Simulation summary

r2SCAN run on ScMnCo2 (No. 225) finished: mean atomic volume = 13.2 Å³/atom
r2SCAN run on ThS (thorium monosulphide) (No. 194) finished: mean atomic volume = 23.9 Å³/atom [experiment: ThS (Fm-3m): volume 22.93 Å³/atom (diffraction)]
phonons alone in r2SCAN, at 300 K run on SmNiP (P63/mmc) finished: mean free path of conduction electrons at 300 K with the r2SCAN meta-GGA = 4.8 nm
PBEsol run on Hf2TiInB4 (P-6m2) finished: B0 = 186 GPa